Simulation summary

r²SCAN predicts that Sr4ON2 (space group C2/m) has an E_form of -1.27 eV per atom.
PBEsol predicts that scheelite-type holmium orthovanadate has an E_form of -3.08 eV per atom.
r2SCAN+rVV10 predicts that CuSe2 (copper diselenide) (space group P1) has a V/N of 23.0 A^3/atom. Measurements on CuSe2 (Pnnm) find a volume of 20.40 Å³/atom (diffraction).
r2SCAN+rVV10 gives CdAlGeAs3 (space group P4/nmm) a crystallographic density Dx of 5.99 g/cm^3, an energy relative to competing phases of 269 meV per atom, an atomisation energy per atom of 3.07 eV per atom and a total DOS at the Fermi energy of 0.42 per eV per atom.
r2SCAN+U predicts that Hf2TiO5 (hafnium titanium oxide) (space group P21/c) has a site magnetic moment (max.) of 0.93 μB, a magnetic polarization J of 0.00 T and an energy of the lowest non-ferromagnetic order relative to the ferromagnetic state of -238 meV per magnetic atom.
r²SCAN predicts that CoPb intermetallic (space group P6/mmm) has an E_form of 0.38 eV per atom.
vdW-DF3-opt2 gives GeTeSe (space group P21/m) a magnetic moment of 0.00 μB per atom.
r2SCAN+rVV10 gives In2V2Te5 (indium vanadium telluride) (space group Cmcm) a site magnetic moment (max.) of 2.33 μB, a magnetic polarization J of 0.00 T, a modulus of the electron spin polarization P(EF) of 0.00 % and an energy of the lowest non-ferromagnetic order relative to the ferromagnetic state of -45 meV per magnetic atom.
r²SCAN gives FeIn2Te4 (space group Cm) a V/N of 34.5 A^3/atom.
r2SCAN+rVV10 gives MgSi2Se5 (space group Cmcm) a V/N of 25.4 A^3/atom.
r²SCAN gives TiTa2N3 (titanium tantalum nitride) (space group R-3m) a crystallographic density Dx of 12.22 g/cm^3, an energy relative to competing phases of 79 meV per atom, an atomisation energy per atom of 7.30 eV per atom and a total DOS at the Fermi energy of 0.40 per eV per atom.
r²SCAN gives BaGe2O4 (space group P-1) an E_form of -2.16 eV per atom.
r²SCAN predicts that a (11-20)-oriented surface of CsGeI3 (caesium germanium iodide) (space group R3m) has a surface energy per unit area of 0.08 J/m².
r²SCAN gives TbFeO3 (terbium orthoferrite) (space group Pnma) (remark: 4f moments left out) a magnetic moment of 0.00 μB per atom.
r²SCAN predicts that NiPd4 intermetallic (space group R-3m) has an E_form of -0.01 eV per atom.
HSE06 gives Cs4BiCu6SbF22 (space group Cm) (remark: the magnetic order is undecided) a magnetic moment of 0.06 μB per atom.